Calculated properties

In3AlAsSb3 (space group P3m1), Si substituting for As, 1 in 4 by BEEF-vdW => substitution energy 1.2 eV
GaS (space group R-3m), Mo substituting for Ga, 1 in 14 by PBEsol => calculated maximum gap around the Fermi energy 0.274 eV, calculated energy separation between the highest filled and lowest empty states 0.000 eV; vs experimental value: GaS (3-layer polytype, R-3m): band gap 2.55 eV (film, room-temperature photoluminescence)
TiCr2Mn intermetallic (space group F-43m, no. 216) by r2SCAN => lattice parameter along the a axis 5.775 Å
MnAgIn2Te4 (space group I-42m), Fe substituting for Mn, 1 in 4 by PBEsol+DMFT => maximum dynamically screened moment of a d shell in the paramagnetic state 4.109 Bohr magnetons, largest instantaneous d-shell moment m_inst 4.162 Bohr magnetons